DFT results

formula	symmetry	experimental value	method	enthalpy of formation [eV atom⁻¹]
W2NdRbO8	C2/c, #15	-	r2SCAN meta-GGA	-2.75
Co2Ge3	C2/c, #15	-	r2SCAN meta-GGA	0.01
Zr4SiAs	Pmc2_1, #26	-	r2SCAN meta-GGA	-0.87
Ru16CuBa7O48	Cm, #8	-	r2SCAN meta-GGA	-1.56
Ge-III	-	-	HSE06 hybrid DFT	0.17
ReW2Ti	Immm, #71	-	r2SCAN meta-GGA	-0.25
Tl3GeTe3	P-1, #2	-	r²SCAN+rVV10	-0.29
Bi2S3	R-3m, #166	Bi2S3 (Pnma): formation enthalpy = -143.1 kJ/mol (298 K, tabulated standard enthalpy of formation)	r²SCAN+rVV10	-0.42
GeTe7S16	R-3m, #166	-	HSE06+D3	0.10
CdMg7Ag16O32	I-4, #82	-	r2SCAN meta-GGA	-0.81
Tm5Ni2Bi	I4/mcm	-	r2SCAN meta-GGA	-0.52
Sn3Fe	Cmce, #64	-	r2SCAN meta-GGA	0.16
Pt3Li4Si	R32, #155	-	r2SCAN meta-GGA	-0.76
ScSbTe3	R3m	-	r²SCANh	-0.79
ScCd3	P63/mmc	-	r2SCAN meta-GGA	-0.25
antiperovskite Mg3SbN	-	-	r²SCAN+rVV10	-0.78
AgCuCdSnSe4	I-4	-	r2SCAN meta-GGA	-0.44
ReHg7Cu16Si8Te24S8	Cm, #8	-	r²SCAN+rVV10	-0.15
Al47Sc16Ca	I4/mmm, #139	-	r2SCAN meta-GGA	-0.45
HgMg2S3	Fdd2, #43	-	DFT-LDA	-1.03
L21 FeRu2Si	-	-	r²SCAN+rVV10	-0.46
Mo7V	P4/mmm, #123	-	r2SCAN meta-GGA	-0.06
In16MnTi47	Cm, #8	-	r2SCAN meta-GGA	-0.19
NiC6ON2H4Cl2	P2/c	-	r²SCAN+rVV10	-0.14